Computed values

With PET-OMAD-S (machine-learned potential), we obtain for Nb4V3Mo2 (space group P-3m1) a c$_{44}$ of 51.17 GPa, a Hill-averaged Poisson ratio of 0.401, an isotropic aggregate V$_{P}$ of 5.119 km/s, an aggregate shear-wave velocity V$_{S}$ of 2.084 km/s and a θ$_{D}$ from elastic constants of 281.6 K. Calculations on PdAuIn2 (space group P-3m1) with PET-OMat-S (machine-learned potential) yield a mean atomic volume of 22.2 Å³ per atom. With BEEF-vdW, we obtain for TiHgCu$_{2}$Te$_{4}$ (space group I-42m) a heat of formation of -0.21 eV/atom. With HSE06, we obtain for ZnCu$_{2}$SiS$_{2}$Se$_{2}$ (space group Fmm2) ((001) plane strained biaxially by -3%, remaining dimensions unchanged) (remark: without LO-TO splitting) a highest phonon wavenumber at q = 0 (without LO–TO splitting) of 510 cm-1. Calculations on NiGa2Se4 (space group P-42m) with PBEsol+SOC yield a magnetization M of 0.22 Bohr magnetons per atom. Calculations on HgK$_{2}$Cl$_{4}$ (space group C2/m) with PBEsol yield a mean atomic volume of 28.5 Å³ per atom. Measurements on HgK2Cl4 (Pnma) find a volume of 30.60 Å³/atom (diffraction). With HSE06, we obtain for CaMgSi (space group F-43m) a theoretical bandgap energy of 1.10 eV. When CaMgSi (Pnma) is measured, the band gap is 0.26 eV (photoemission). With LDA, we obtain for PtBa$_{2}$O$_{4}$ (space group Pbam) a theoretical minimum direct energy gap of 0.674 eV. With HSE06, we obtain for Tl3ClBr2 (space group Immm) a theoretical bandgap energy of 2.94 eV. With r2SCAN+rVV10, we obtain for ScGeSbTe$_{4}$ (space group R3m) (+1.5% equibiaxial strain in (0001)) (remark: without LO-TO splitting) a highest phonon wavenumber at q = 0 (without LO–TO splitting) of 236 cm-1. With HSE06, we obtain for GaNaSe$_{2}$ (space group I-42d) a theoretical bandgap energy of 2.82 eV. Calculations on RhCaSi (space group P4/nmm) with MACE-MPA-0 (machine-learned potential) yield a c$_{44}$ of 38.50 GPa, a Hill-averaged Poisson ratio of 0.272, an isotropic aggregate V$_{P}$ of 5.258 km/s, an aggregate shear-wave velocity V$_{S}$ of 2.943 km/s and a θ$_{D}$ from elastic constants of 359.7 K. Calculations on CuYGe (space group P63mc) (on the lattice of CuYSn) with r2SCAN yield an electronic density of states near the Fermi level (within about 0.2 eV) of 0.127 states/eV per atom. Calculations on AgTi$_{3}$ (space group P4/mmm) with WC yield an electronic density of states near the Fermi level (within about 0.2 eV) of 1.063 states/eV per atom and an average v$_{F}$ of 1.929 10⁵ m/s. With PBEsol, we obtain for TaHfAlO$_{6}$ (space group P4$_{2}$nm) a heat of formation of -3.14 eV/atom. With WC, we obtain for PdNb$_{2}$ (space group I4/mcm) (-2.4% equibiaxial strain in (001)) an electronic density of states near the Fermi level (within about 0.2 eV) of 1.148 states/eV per atom, a strain energy of 23.90 meV/atom and a mean biaxial stress (tension positive) of -9.514 GPa. With PBEsol, we obtain for Cs3TlIn2O6 (space group C2/m) a bulk modulus of 88 GPa. Calculations on Cd$_{2}$SiGePSbAs$_{2}$ (space group P1) with LDA yield a mean atomic volume of 24.4 Å³ per atom. Calculations on Hf$_{8}$CN (space group Fm-3m) with HSE06 yield a heat of formation of -0.48 eV/atom. With r2SCAN, we obtain for Lu2MoO6 (space group I-42m) a lowest optical phonon frequency at Γ (imaginary shown as negative) of 73.00 cm-1. With r2SCAN, we obtain for AlWTi (space group Fmm2) a lattice parameter a of 4.627 Å, a unit-cell edge length b of 14.03 Å, a unit-cell parameter c of 8.806 Å, a ρ$_{calc}$ of 9.015 g cm⁻³ and a mean nearest-neighbour (NN) spacing of 2.684 Å. Calculations on Zn$_{2}$NiCo (space group P4/mmm) with optB88-vdW yield a mean atomic volume of 11.9 Å³ per atom. Calculations on YFrSe$_{2}$ (space group R-3m) with HISS yield a lowest optical phonon frequency at Γ (imaginary shown as negative) of 48.41 cm-1. With PBEsol, we obtain for Sn$_{2}$AuSb (space group R3m) a c$_{13}$ of 62.44 GPa, a c$_{33}$ of 90.71 GPa, a c$_{44}$ of 22.98 GPa, a ħω_p (directional average) of 7.151 eV, a free-carrier plasma energy in the ab plane of 6.024 eV and an unscreened plasma frequency along c of 8.990 eV.